crystal, symmetry, system, theory, remark, result, lab value
AlBiS, "Pnma, no. 62", -, PET-OMat-S (machine-learned potential), -, cell volume per atom 27.5 Å³/atom, -
In2RuYb, "Cmcm, no. 63", -, MACE-MPA-0 (machine-learned potential), -, cell volume per atom 22.3 Å³/atom, -
MnNi5RhTa, "Pmmm, no. 47", -, DFT-LDA, -, magnetic moment per atom 0.51 μ_B/atom, -
ordered Ba0.5Ca0.5Te, "P4/mmm, no. 123", -, HSE06 hybrid DFT, -, calculated electronic band gap 2.32 eV, -
Ba2AuN, Cmcm, -, MS-B86bl, -, cell volume per atom 27.9 Å³/atom, -
CdI2-type zirconium(IV) telluride, -, +2% uniaxial strain along [11-20], HSE06+D3(BJ), -, density of states within about 0.2 eV of the Fermi energy 0.112 states/eV per atom, -
CsMg3CdBi3, Pmm2, -, MACE-MPA-0 (machine-learned potential), -, "VRH shear modulus G 8.89 GPa; modulus of elasticity (Hill average) 23.27 GPa; Poisson's ratio (Voigt–Reuss–Hill average) 0.309; polycrystalline longitudinal elastic wave velocity vl 2.390 km/s; speed of sound (shear waves, polycrystal) 1.256 km/s; Debye characteristic temperature from elastic data 128.1 K", -
C2H6Hg2O6Te2, "C2/c, no. 15", at 6 GPa, r2SCAN+D3(BJ), doubtful: two programs disagree under rVV10, calculated electronic band gap 2.13 eV, -
C4H12F4O2S2Sn2, P-1, at 1.5 GPa, r2SCAN+D3(BJ), -, longest S–X distance (X = first-shell neighbor) 1.537 angstrom; volumetric change -9.036 %, -
Ge8Ir6MoW, "R3, no. 146", at 12 GPa, r2SCAN meta-GGA, -, volumetric change -7.296 %, -
ScP, P63/mmc, -, r2SCAN meta-GGA, -, cell volume per atom 19.5 Å³/atom, ScP (Fm-3m): volume = 18.74 Å³/atom (diffraction)
O12Sn3SrTi4, "Amm2, no. 38", -1.5% uniaxial strain along [010], PET-OMat-S (machine-learned potential), -, strain energy 1.186 meV per atom; uniaxial stress σ (positive in tension) -1.751 GPa, -
Al2CoNi, "P4/mmm, no. 123", -, DFT (PBEsol), -, density of states within about 0.2 eV of the Fermi energy 0.588 states/eV per atom; Fermi velocity averaged over the Fermi surface 3.562 10⁵ m/s, -
Cu2ZnGeSe4 (CZGeSe), "Aem2, no. 39", -, TM, doubtful: it includes the strain energy of another functional's geometry, energy relative to the I-42m ordering 0.528 meV per atom, -
Ni8Sn3, "C2/m, no. 12", -, r2SCAN meta-GGA, without LO-TO splitting, highest Γ-point phonon frequency 256 cm⁻¹, -
Sc2PtCu2, I4/mmm, -0.8% uniaxial strain along [110], HSE06 hybrid DFT, -, density of states within about 0.2 eV of the Fermi energy 0.344 states/eV per atom, -
Sn3PbO8, Pm, +1% biaxial strain in the (001) plane, CAM-B3LYP, -, calculated electronic band gap 4.60 eV, -
MoNb2Se4Te2, "P3m1, no. 156", -1% uniaxial strain along [1-100], r2SCAN+rVV10, -, unit-cell parameter a 3.464 angstrom; cell length c 20.66 angstrom; ρ_calc 6.552 g/cm³; mean NN distance 2.635 angstrom; min. Mo–1NN distance 2.707 angstrom; longest Mo–X distance (X = first-shell neighbor) 2.717 angstrom, -
Pb2SnZnSe4, Pm, -, WC, -, calculated electronic band gap 1.13 eV, -
Hf3SSe3Te2, Cm, -, HSE06 hybrid DFT, doubtful, calculated electronic band gap 0.25 eV, -
B82 InNi2, -, -, optB88-vdW, -, density of states within about 0.2 eV of the Fermi energy 0.677 states/eV per atom, -
CaFeTeO6, P312, spins up-up-down, HSE06 hybrid DFT, -, magnetic moment per atom 0.07 μ_B/atom, -
Ru2Si2U, "I4/mmm, no. 139", -, HSE06 hybrid DFT, not the ground state, density of states within about 0.2 eV of the Fermi energy 0.298 states/eV per atom; spin polarization near EF -21.17 %; largest local magnetic moment (spin contribution) 2.337 Bohr magnetons, "ordered moment = 0.03 μB (for U, low temperature ordered moment)"
C2H6Br5SeTa, "Cmc21, no. 36", -0.8% biaxial strain in the (100) plane, r2SCAN+rVV10, doubtful, electron band mass 3.52 m_0, -
Pt4S3Se7Sn, "P3m1, no. 156", -0.75% biaxial strain in the (0001) plane, HSE06+D3, -, cell volume per atom 21.1 Å³/atom, -
LuPO4 (lutetium(III) phosphate), "I41/amd, no. 141", on the lattice of LuSbO4, HSE06 hybrid DFT, -, mean NN distance 1.723 angstrom; average P-site bond length (4 nearest neighbors) 1.576 angstrom, -
Ca5Ga4Sn, "P4/mmm, no. 123", -, PET-OMat-S (machine-learned potential), doubtful: it relaxed to a cell whose proportions differ from the given one's by over 8%, formation energy per atom -0.46 eV/atom, -
C7H10N2O2, "P-1, no. 2", -, r2SCAN+D3(BJ), -, unit-cell parameter a 5.921 angstrom; lattice parameter b 6.068 angstrom; cell length c 10.71 angstrom; ρ_calc 1.481 g/cm³; mean NN distance 1.121 angstrom; min. C–1NN distance 1.085 angstrom, -
CoCu3, Pm-3m, spins parallel, HSE06 hybrid DFT, -, magnetic moment per atom 0.46 μ_B/atom, -
CoRu2, "Cmcm, no. 63", -, MACE-MPA-0 (machine-learned potential), -, bulk modulus K 278 GPa, -
As2AuBa2Li, "P-6m2, no. 187", -, DFT (PBEsol), -, cell volume per atom 26.3 Å³/atom, -
stannite-type Cu2HgSiTe4, -, "+2% uniaxial strain along [100], other dimensions held", r2SCAN50, -, calculated lowest direct band-gap energy E_dir 2.873 eV, -